Computed values

With GGA-PBE, we obtain for PbGe (F-43m) an average volume per atom of 33.7 A^3/atom.

With r2SCAN meta-GGA, we obtain for InGa2AlO6 (R3) an incompressibility of 214 GPa.

Calculations on MgO (+1.6% (001) biaxial strain) with GLLB-SC yield a direction-averaged hole mass m<sub>h</sub> (harmonic mean) of 1.059 mₑ.

Calculations on SnReSe<sub>4</sub> (P-6m2) (+1.6% biaxial (0001) strain at constant perpendicular cell length) with GGA-PBE yield a density of states within about 0.2 eV of the Fermi energy of 0.493 states/eV per atom.

With rev-vdW-DF2, we obtain for GaAlNAs (P3m1) an average volume per atom of 17.1 A^3/atom.

Calculations on ordered Mg<sub>0.5</sub>Zn<sub>0.5</sub>O (C2/m) (under 2.5 GPa pressure) with r2SCAN meta-GGA yield a largest Zn–ligand distance in the first coordination shell of 2.125 Å and a volume change of -1.351 %.

With GGA-PBEsol, we obtain for LiIr (P-6m2) (remark: doubtful) a density of states within about 0.2 eV of the Fermi energy of 0.571 states/eV per atom.

Calculations on ThSi (P63/mmc) (+3% uniaxial strain along [0001]) with PET-OMat-S (machine-learned potential) yield an average volume per atom of 34.2 A^3/atom. As measured, unstrained ThSi (Pnma) has a volume of 24.08 Å³/atom (diffraction).

Calculations on Sc2MnGeTe5 (P3m1) with GGA-PBEsol yield a maximum spin magnetic moment on a single atom of 4.460 Bohr magnetons.

With HSE06@PBE, we obtain for ordered K<sub>0.5</sub>Na<sub>0.5</sub>H (P4/mmm) (under +4.5% shear between [110] and [001]) a calculated energy band gap of 3.46 eV.

With GLLB-SC, we obtain for beta-Ca<sub>3</sub>Al<sub>2</sub>N<sub>4</sub> a direction-averaged hole mass m<sub>h</sub> (harmonic mean) of 0.916 mₑ.

Calculations on ZrHfNbN<sub>3</sub> (Imm2) with PW91 yield a density of states within about 0.2 eV of the Fermi energy of 0.325 states/eV per atom.

Calculations on Y<sub>3</sub>AlO<sub>6</sub> (Cm) (-1.2% (001) biaxial strain) with GGA-PBE yield a direction-averaged hole mass m<sub>h</sub> (harmonic mean) of 2.847 mₑ.

Calculations on ordered In<sub>0.2</sub>Ga<sub>0.8</sub>P<sub>0.4</sub>As<sub>0.6</sub> (R3m) with revPBE+D3(BJ) yield a m<sub>e</sub>* of 0.05 mₑ.

With WC, we obtain for a 2D sheet of WS<sub>2</sub> a calculated direct gap E<sub>g</sub>,dir of 1.992 eV.

Calculations on InAlO<sub>3</sub> (P6<sub>3</sub>/mmc) with rSCAN yield a calculated energy band gap of 3.00 eV.

Calculations on CoAl<sub>3</sub> (Pm-3m) (under uniaxial strain of +1.5% in the [111] direction) with GGA-PBE yield a density of states within about 0.2 eV of the Fermi energy of 0.375 states/eV per atom, a ⟨v<sub>F</sub>⟩ of 5.449 10⁵ m/s, a strain energy per atom of 1.585 meV per atom and an applied uniaxial stress (σ > 0 for tension) of 2.314 GPa.

With GGA-PBEsol, we obtain for TiHf<sub>2</sub>NbO<sub>8</sub> (Cmm2) (remark: doubtful: it includes the strain energy of another functional's geometry) a formation energy per atom of -3.14 eV atom⁻¹.

Calculations on a sheet of TiSSe with GGA-PBE yield a density of states within about 0.2 eV of the Fermi energy of 0.261 states/eV per atom and an average two-dimensional elastic modulus E<sub>2D</sub> of 66.90 N/m.

With GGA-PBEsol, we obtain for CrNbN<sub>2</sub> (R-3m) a calculated density of 7.611 g/cm^3 and a mean NN distance of 2.085 Å.

Calculations on Cs<sub>2</sub>CuGaCl<sub>6</sub> (Fm-3m) with AM05 (remark: doubtful) yield a density of states within about 0.2 eV of the Fermi energy of 0.102 states/eV per atom.

Calculations on delafossite CuInO2 (R-3m) (+1% biaxial strain in the (10-10) plane, other dimensions held) with GGA-PBEsol yield a strain energy per atom of 2.829 meV per atom and an average in-plane stress (tensile positive) of 3.470 GPa.

Calculations on TiPtS<sub>2</sub>Se<sub>2</sub> (P3m1) with PBE+D3(BJ) yield a calculated density of 6.422 g/cm^3, a mean NN distance of 2.473 Å, a lattice parameter a of 3.554 Å, a unit cell dimension c of 10.99 Å and an average distance from the Ti site to its 6 nearest neighbors of 2.459 Å.

With PET-OMAD-S (machine-learned potential), we obtain for AuPd4 (R-3m) an incompressibility of 184 GPa.

With Tersoff (force field), we obtain for ordered Si<sub>0.375</sub>Ge<sub>0.625</sub> (P-43m) (+0.5% (001) biaxial strain) a strain energy per atom of 0.516 meV per atom and an average in-plane stress (tensile positive) of 0.760 GPa.

Calculations on TaAl (R-3m) with DFT-LDA yield a calculated energy band gap of 0.00 eV. Experiment gives TaAl (phase not stated) a band gap of 0 eV (metallic, no gap).

Calculations on ReFeNi2 (Pmmm) with GGA-PBEsol (remark: not the ground state) yield a formation energy per atom of 0.05 eV atom⁻¹.

With GGA-PBE, we obtain for ordered Ta<sub>0.5</sub>Nb<sub>0.5</sub>C (P-6m2) (under uniaxial strain of +3% in the [11-20] direction) (remark: doubtful) a strain energy per atom of 1.186 meV per atom.

Calculations on Hf<sub>4</sub>Zr<sub>3</sub>N<sub>7</sub> (R-3m) (under +3% shear between [0001] and [1-100]) with r2SCAN meta-GGA yield a mean NN distance of 2.235 Å, a d<sub>min</sub>(Hf–first shell) of 2.206 Å and a largest Hf–ligand distance in the first coordination shell of 2.311 Å.

With GGA-PBEsol, we obtain for CaRu<sub>2</sub>P<sub>2</sub> (I4/mmm) (same cell size and shape as CaFe<sub>2</sub>P<sub>2</sub>) a density of states within about 0.2 eV of the Fermi energy of 0.427 states/eV per atom, a direction-averaged Drude plasma frequency of 4.931 eV, an intraband plasma energy for polarisation parallel to the basal plane of 4.349 eV, an ω<sub>p</sub> ∥ c of 5.926 eV, a (ρλ)_avg over directions of 12.07 10⁻¹⁶ Ω m² and a bulk resistivity × MFP, basal plane of 14.87 10⁻¹⁶ Ω m².

Calculations on Sn5Ge3O8 (Cm) with DFT-LDA (remark: doubtful: it includes the strain energy of another functional's geometry) yield a formation energy per atom of -1.48 eV atom⁻¹.

With PET-MAD-S 1.6 (machine-learned potential), we obtain for Na<sub>3</sub>SI (Pm-3m) a G<sub>Hill</sub> of 12.42 GPa, a Hill Young's modulus E<sub>H</sub> of 30.72 GPa, a Poisson's ratio ν<sub>H</sub> in the Hill approximation of 0.237, a v<sub>L</sub> (polycrystal) of 3.747 km/s, a polycrystalline shear wave velocity of 2.200 km/s and a Debye temperature Θ<sub>D</sub> from the average sound velocity of 235.0 K.